Within GGA-PBEsol, ordered Sn₀.₅Ge₀.₅Te (space group #160) (biaxial ε_∥ = -2%, (0001) plane) is found to have an atomic volume of 28.1 Å³/atom.

Within CHGNet 0.3.0 (machine-learned potential), Ti₅Si₃C (space group #193) (biaxial ε_∥ = +0.5%, (0001) plane) is found to have an atomic volume of 14.1 Å³/atom.

ordered Mg₀.₅Hg₀.₅O (space group #156) was studied in RPBE, where its atomic volume equals 15.5 Å³/atom.

Hf3ZrCN3 (space group I4mm) was studied in GGA-PBE, where its atomic volume equals 12.1 Å³/atom.

Within SevenNet-0 (machine-learned potential), Ga4SbP3As2 (space group Cm) (remark: doubtful: it relaxed to a cell whose proportions differ from the given one's by over 8%) is found to have an atomic volume of 23.2 Å³/atom.

Within GGA-PBEsol, cubic perovskite PbKCl₃ is found to have an atomic volume of 35.0 Å³/atom.

SnCdSTe (space group #160) was studied in GGA-PBEsol, where its atomic volume equals 25.0 Å³/atom.

Within r2SCAN meta-GGA, cubic AlN (space group #216) is found to have an atomic volume of 10.4 Å³/atom. When AlN (P63mc) is measured, the volume is 10.43 Å³/atom (diffraction).

CrMoW₂C₄ (space group #25) (Pmm2 site ordering, fraction of unlike pairs = 67%) was studied in GGA-PBEsol, where its atomic volume equals 9.8 Å³/atom.

Al₃Ga₃As₂PSb₃ (space group #157) (P31m site ordering, fraction of unlike pairs = 33%) was studied in PET-OMat-S+D3(BJ) (machine-learned potential), where its atomic volume equals 25.2 Å³/atom.

Within GGA-PBEsol, AuIn₂Sb₃ (space group #9) is found to have an atomic volume of 32.5 Å³/atom.

Ag₂SrSi₂ (space group #139) (biaxial ε_∥ = +2%, (001) plane) was studied in PET-MAD-S 1.6 (machine-learned potential), where its atomic volume equals 20.7 Å³/atom. Experiment gives unstrained Ag2SrSi2 (I4/mmm) a volume of 20.11 Å³/atom (diffraction).

Within r2SCAN meta-GGA, A15 SnNb₃ (under an applied pressure of 3 GPa) is found to have an atomic volume of 18.3 Å³/atom. Experiment gives SnNb3 (Pm-3n) at ambient pressure a volume of 18.64 Å³/atom (diffraction).

KCo2In9 (space group P6/mmm) was studied in GGA-PBEsol, where its atomic volume equals 22.8 Å³/atom. When it is measured, the volume is 23.63 Å³/atom (293 K, diffraction).

ordered HgS₀.₅Te₀.₅ (space group #156) was studied in Stillinger-Weber (force field), where its atomic volume equals 29.0 Å³/atom.

SnRbCsI₆ (space group #129) was studied in MACE-MPA-0 (machine-learned potential), where its atomic volume equals 47.3 Å³/atom.